Crystal  Symmetry  System  Method  Result  experimental value
K2PbSeTe  P2_1/m, No. 11  -  TASK  calculated minimum vertical band gap 2.086 eV  -
In2Al3P3As2  Imm2, No. 44  -  r2SCAN meta-GGA  calculated minimum vertical band gap 1.662 eV  -
α-AgVO3  C2/c  -  rMS-RPBEl  calculated minimum vertical band gap 2.069 eV  -
K2CuVS4  Fddd, No. 70  -  DFT-LDA  calculated minimum vertical band gap 1.456 eV  -
In2PAs  Cm, No. 8  (010) surface plane, 4.2 Å thick  HSE06 hybrid DFT  calculated minimum vertical band gap 2.384 eV  -
In2Al3PAs4  Cm, No. 8  (010) surface plane, 6.1 Å thick  r2SCAN meta-GGA  calculated minimum vertical band gap 1.018 eV  -
barium zinc oxysulfide (BaZnOS)  P3m1, No. 156  (11-20) surface plane, 6.0 Å thick  HSE06 hybrid DFT  calculated minimum vertical band gap 3.579 eV  -
Ga5PAs3Sb  Imm2  -  HSE06 hybrid DFT  calculated minimum vertical band gap 1.124 eV; direction-averaged hole mass mh (harmonic mean) 0.150 m_0  -
NaBH4  P42/nmc  (001) surface, 11.6 Å film  sX-LDA  calculated minimum vertical band gap 6.602 eV  -
Pb4CdS5  Immm  (010) surface, 11.7 Å film  HSE06 hybrid DFT  calculated minimum vertical band gap 1.821 eV  -
Lu2MoO6  I-42m, No. 121  -  WC  calculated minimum vertical band gap 3.681 eV  -
SrLaGaO4  I4mm  -  HSE06 hybrid DFT  calculated minimum vertical band gap 5.064 eV  -
CsAcS2  R-3m  (11-20) surface, 6.6 Å film  HSEsol  calculated minimum vertical band gap 2.606 eV  -
Zr2SSe2Te  Cm, No. 8  ultrathin sheet, 1-layer  HSE06+D3(BJ)  calculated minimum vertical band gap 0.656 eV  -
Ba2SbSnP  P2_1/m, No. 11  (100) surface plane, 7.4 Å thick  DFT (PBEsol)  calculated minimum vertical band gap 0.577 eV  -
CdSnAsSb  Cc, No. 9  (010) surface plane, 9.0 Å thick  r²SCAN+D3(BJ)-ATM  calculated minimum vertical band gap 0.993 eV  -
MgNiO3  R-3  -  HSE06 hybrid DFT  calculated minimum vertical band gap 3.262 eV  -
Zn2NBr  Pna21  -  HISS+SOC  calculated minimum vertical band gap 3.989 eV  band gap 3.28 eV
AgInGeO4  I-4  -  HSE06 hybrid DFT  calculated minimum vertical band gap 2.517 eV  -
Ca3InN3  P63/m  -  HSE06 hybrid DFT  calculated minimum vertical band gap 1.800 eV  -
CsRbSb2S4  C2, No. 5  (100) surface plane, 7.9 Å thick  optPBE-vdW  calculated minimum vertical band gap 1.974 eV  -
YScCS  P63mc  (11-20) surface, 8.9 Å film  HSE06 hybrid DFT  calculated minimum vertical band gap 1.010 eV  -
Ge4SSe3  P2_1/m, No. 11  -  HSE06 hybrid DFT  calculated minimum vertical band gap 1.549 eV; direction-averaged hole mass mh (harmonic mean) 0.444 m_0  -
CaInO2Cl  C2/m  (100) surface, 21.6 Å film  HSE06 hybrid DFT  calculated minimum vertical band gap 3.371 eV  -
SnGe4Te5  Cm, No. 8  (010) surface plane, 8.4 Å thick  r²SCAN+rVV10  calculated minimum vertical band gap 0.691 eV  -
Pb2HgS3  C2/m, No. 12  (100) surface plane, 12.0 Å thick  HISS+SOC  calculated minimum vertical band gap 1.890 eV  -
MgBe2Te3  Cc, No. 9  (010) surface plane, 18.9 Å thick  DFT (PBEsol)  calculated minimum vertical band gap 2.041 eV  -
Tl3OAt  P6_3/mmc, No. 194  -  r²SCAN+D4  calculated minimum vertical band gap 1.454 eV  -
KNa4I5  I4/mmm, No. 139  -  HSE06 hybrid DFT  calculated minimum vertical band gap 4.580 eV  -
Ca2Pb  Pnma  (100) surface, 11.0 Å film  HSE06 hybrid DFT  calculated minimum vertical band gap 0.909 eV  bulk Ca2Pb (PbCl2 type, Pnma): band gap 0.46 eV
TiSn2S2Se4  C2/m, No. 12  ultrathin sheet, 1-layer  HSE06+D3  calculated minimum vertical band gap 1.202 eV  -
Ga3NPAs  Imm2, No. 44  (010) surface plane, 5.5 Å thick  HSE06 hybrid DFT  calculated minimum vertical band gap 0.692 eV  -